Computed values

crystal, symmetry, system, functional, remark, result, lab value
V3Ge (vanadium germanide), "P63/mmc, hexagonal", -, DFT (LDA), doubtful: it includes the strain energy of another functional's geometry, formation energy from the elements -0.18 eV/atom, "V3Ge (cubic, Pm-3n): formation enthalpy = -141.2 kJ/mol (298 K)"
Al2NP, "Amm2, orthorhombic", -, rVV10, -, volume 18.2 Å³ per atom, -
Ge3Si3N8, R3, "-3.6% biaxial strain in the (0001) plane, other dimensions held", DFT (r2SCAN), -, calculated Eg (direct) 4.238 eV, -
Ti8Al4CN3, P-3m1, -, DFT (PBEsol), -, volume 13.1 Å³ per atom, -
PbLaV2O5, P4/mmm, -, CHGNet 0.3.0 (machine-learned potential), without LO-TO splitting, highest-frequency Γ mode without LO–TO splitting 439 cm^-1, -
SrCaSn2O6 (strontium calcium tin oxide), "I-42m, tetragonal", -, rigid-ion Morse (force field), -, lowest zone-center optical phonon frequency (negative if imaginary) -96.76 cm^-1, -
K4LiF5 (potassium lithium fluoride), "R-3m, rhombohedral", -, WC, -, calculated Eg (direct) 6.191 eV, -
Mg3ZnO4 (magnesium zinc oxide), "P4/mmm, tetragonal", -, DFT (PBE), -, formation energy from the elements -2.32 eV/atom, -
orthorhombic CoTe2, -, -, SevenNet-l3i5 (machine-learned potential), doubtful: it includes the strain energy of another functional's geometry, formation energy from the elements -0.21 eV/atom, "formation enthalpy = -19.5 kcal/mol (measured at 603-723 K, corrected to 298 K with estimated heat capacity change, emf cell)"
BeMg3Hg3S7 (beryllium magnesium mercury sulfide), "R3m, rhombohedral", +1.5% biaxial strain in the (0001) plane, DFT (LDA), -, calculated Eg (direct) 0.525 eV, -
PbGeO3, "Pm-3m, cubic", -2% uniaxial strain along [001], hybrid DFT (HSE06), -, calculated bandgap energy 0.82 eV, "PbGeO3 (phase not stated): optical gap = 3.94 eV (powder, nanostructure, flower-like microstructures of nanorods 100-300 nm wide, optical absorption edge)"
SnSi5, Cmc21, -, SevenNet-l3i5 (machine-learned potential), without LO-TO splitting, highest-frequency Γ mode without LO–TO splitting 467 cm^-1, -
In3AlSb4 (indium aluminum antimonide), "P3m1, trigonal", -, DFT (PBEsol), -, volume 33.3 Å³ per atom, -
GeSi4, "R3m, rhombohedral", +0.75% biaxial strain in the (0001) plane, GFN1-xTB (tight binding), -, volume 22.7 Å³ per atom, -
KBiTi2O6 (potassium bismuth titanium oxide), "I-42m, tetragonal", -, DFT (PBE), -, formation energy from the elements -2.31 eV/atom, -
ZrTi2Co3P3 (zirconium titanium cobalt phosphide), "Ima2, orthorhombic", -, DFT (PBE), -, net magnetization 0.00 μB per atom, -
CoFeB (cobalt iron boride), "Ima2, orthorhombic", +0.8% biaxial strain in the (001) plane, MACE-MPA-0 (machine-learned potential), -, volume 8.9 Å³ per atom, -
VMnP2S6, "C2, monoclinic", -, DFT (PBE), -, net magnetization 0.20 μB per atom, -
SnGe2N4, "Imma, orthorhombic", -2% biaxial strain in the (001) plane, DFT (PBEsol), -, d_max from N to its first coordination shell 2.156 Å; strain perpendicular to the (001) plane 1.692 %, -
TaN, P-62m, -, DFT (PBEsol), -, formation energy from the elements -1.33 eV/atom, TaN (phase not stated): formation enthalpy = -252.3 kJ/mol (298 K)
B1 PbS, -, started as Pmmn, HSE06@PBE, -, calculated bandgap energy 0.65 eV, "band gap = 0.41 eV (cubic, 298 K)"
Fe2PBr, "P4mm, tetragonal", spins alternating (001) planes, PBE+D3(BJ), -, calculated bandgap energy 0.00 eV, -
RbNaH2, P4/mmm, -, DFT (r2SCAN), -, calculated bandgap energy 2.51 eV, -
KMnS2 (potassium manganese sulfide), "C2/c, monoclinic", -, DFT (PBEsol), -, largest single-site spin moment (m_max) 1.682 μ_B, -
MgZnO2 (magnesium zinc oxide), "P3m1, trigonal", P3m1 order with 33% unlike pairs, DFT (PBEsol), -, unit-cell parameter a 3.265 Å; unit-cell edge length c 15.42 Å; crystal density 4.259 g/cm³; mean nearest-neighbour distance 1.973 Å, -
KO4Cl, "F-43m, cubic", at 1.5 GPa, DFT (PBE), -, volume 17.1 Å³ per atom, KO4Cl (F-43m) at ambient pressure: volume = 17.37 Å³/atom (diffraction)
CdSn4S5 (cadmium tin sulfide), "I4/mmm, tetragonal", +1.5% biaxial strain in the (001) plane, MACE-MPA-0 (machine-learned potential), -, E(ε) − E(0) 3.227 meV atom⁻¹; average in-plane stress (tensile positive) 1.307 GPa, -
FeI2, P-3m1, -4.5% biaxial strain in the (0001) plane, rev-vdW-DF2, -, volume 28.1 Å³ per atom, -
SiGe3O8, "Immm, orthorhombic", -1% biaxial strain in the (001) plane, PBEsol+D3, -, volume 8.9 Å³ per atom, -
LaTiAl2O6 (lanthanum titanium aluminum oxide), "I-42m, tetragonal", -, DFT (PBE), -, net magnetization 0.10 μB per atom, -
CaCdF4 (calcium cadmium fluoride), "R-3m, rhombohedral", +0.75% biaxial strain in the (10-10) plane, DFT (PBE), -, volume 14.0 Å³ per atom, -
VAlO3 (vanadium aluminum oxide), "R-3, rhombohedral", -1.5% biaxial strain in the (0001) plane, DFT (PBEsol), -, spin polarization near the Fermi level 94.55 %; largest single-site spin moment (m_max) 1.436 μ_B; E(ε) − E(0) 5.359 meV atom⁻¹; average in-plane stress (tensile positive) -6.565 GPa, -